DFT results

* CsPSSe<sub>2</sub> in Immm: PBEsol+D3(BJ) (remark: doubtful: it relaxed to a cell whose proportions differ from the given one's by over 8%) m<sub>h</sub>* (harmonic average over directions) 0.557 m0
* ScCo2Zr in Fm-3m: PET-OMat-S (machine-learned potential) formation energy from the elements -0.36 eV per atom
* BaCdAsH in P4/nmm, at the lattice parameters of BaMgAsH: DFT (PBEsol) (remark: without LO-TO splitting) highest phonon wavenumber at q = 0 (without LO–TO splitting) 782 cm⁻¹
* CaGeC in P4/nmm: DFT-LDA volume per atom 16.7 Å³ per atom
* Be2ZnSe3 in Cc, +3.6% biaxial strain in the (001) plane, other dimensions held: r2SCAN meta-GGA mean nearest-neighbour distance 2.307 Å, distance from beryllium to the closest atom in its first coordination shell 2.274 Å, maximum distance from Be to its first-shell neighbors 2.347 Å
* TaPt<sub>2</sub>SSe<sub>5</sub> in P3m1, biaxially strained by -1.6% in the (0001) plane: r2SCAN+D3(BJ) lowest zone-centre optic mode frequency (negative when imaginary) 18.81 cm⁻¹
* Gd<sub>2</sub>Mn<sub>2</sub>Si<sub>5</sub>Ge in Amm2: DFT (PBEsol) net magnetic moment μ 1.40 Bohr magnetons per atom
* BaCa3BiTe2Br in Immm: DFT (PBEsol) volume per atom 34.0 Å³ per atom
* V<sub>2</sub>S in P4/nmm: vdW-DF3-opt1 density of electronic states g(E) within roughly 0.4 eV on either side of the Fermi level 0.727 states/eV per atom
* Ga<sub>4</sub>B<sub>2</sub>As<sub>3</sub>Sb<sub>3</sub> in P3m1: B1WC volume per atom 22.1 Å³ per atom
* GaB2P3 in P3m1, +1.6% biaxial strain in the (0001) plane: SCAN volume per atom 14.8 Å³ per atom
* HfNbRuZn in I4/mmm, [001], [110] shear strain component = +3.38%: r2SCAN meta-GGA mean nearest-neighbour distance 2.730 Å, distance from ruthenium to the closest atom in its first coordination shell 2.703 Å, maximum distance from Ru to its first-shell neighbors 2.801 Å
* NaLi<sub>2</sub>P in Fm-3m: PET-OMat-S (machine-learned potential) lowest zone-centre optic mode frequency (negative when imaginary) 180.5 cm⁻¹
* HfSi<sub>3</sub>C<sub>4</sub> in P-4m2: PET-MAD-S 1.6 (machine-learned potential) (remark: doubtful: the cell is unstable against strain in DFT) elastic stiffness c44 47.47 GPa, Poisson's ratio (Voigt–Reuss–Hill average) 0.318, longitudinal acoustic velocity (polycrystalline average) 7.351 km s⁻¹, polycrystalline shear wave velocity 3.795 km s⁻¹, θ<sub>D</sub> from the mean sound velocity 558.8 K
* MgZn<sub>2</sub>Sc<sub>2</sub>O<sub>6</sub> in R3m: HSE06 hybrid DFT calculated electronic band gap 4.26 eV
* SrPt<sub>6</sub>B<sub>2</sub> in P6/mmm: MS2 density of electronic states g(E) within roughly 0.2 eV on either side of the Fermi level 0.277 states/eV per atom
* ZnSnS<sub>2</sub> in C2/m: r2SCAN+SOC (remark: doubtful: it includes the strain energy of another functional's geometry) formation energy from the elements -0.48 eV per atom
* Sr<sub>3</sub>PbSe<sub>4</sub> in P4/mmm: RPA@r2SCAN formation energy from the elements -1.93 eV per atom
* spinel cadmium indate, biaxially strained by -1.2% in the (111) plane: r2SCAN meta-GGA (remark: without LO-TO splitting) highest phonon wavenumber at q = 0 (without LO–TO splitting) 613 cm⁻¹
* Ba<sub>2</sub>MgSeO<sub>6</sub> in Fm-3m: r2SCAN meta-GGA volume per atom 12.6 Å³ per atom
* InY2AlN4 in I-4: HSE06 hybrid DFT formation energy from the elements -1.04 eV per atom
* Ge<sub>3</sub>Si<sub>6</sub>C in R3m: r2SCAN+SOC calculated electronic band gap 0.00 eV
* Ca2La4CoNi3 in Cm, +1% biaxial strain in the (001) plane: DFT (PBEsol) lowest zone-centre optic mode frequency (negative when imaginary) 52.75 cm⁻¹
* CdPbTeO<sub>6</sub> in P312: r2SCAN0 calculated minimum direct band gap 3.856 eV
* CdZn3Te4 in P-4m2: LDA+U (remark: doubtful) ε<sub>∞</sub> (isotropic average) 8.978, direction-averaged n(0) 2.996
* PbCr<sub>2</sub>O<sub>6</sub> in P-31m: SOGGA volume per atom 11.9 Å³ per atom
* VW<sub>2</sub>MoSi<sub>8</sub> in Pmmm: HSE06 hybrid DFT formation energy from the elements -0.44 eV per atom
* HfNbZn<sub>2</sub> in Fm-3m: r2SCAN meta-GGA volume per atom 16.8 Å³ per atom
* NiPdZn<sub>5</sub> in P4/mmm: r2SCAN meta-GGA volume per atom 14.2 Å³ per atom
* Pt2Si in I4/mmm, +2% uniaxial strain along [001]: DFT (PBEsol) bulk resistivity at room temperature 4.2 micro-ohm cm; vs observed: Pt2Si (I4/mmm): resistivity = 35.2 μΩ cm (film, 295 K, four-point probe)
* KAgPo in P4/nmm: r2SCAN meta-GGA calculated electronic band gap 0.55 eV
* CaMn<sub>2</sub>P<sub>2</sub> in P2<sub>1</sub>/m: DFT (PBEsol) (remark: doubtful) net magnetic moment μ 0.13 Bohr magnetons per atom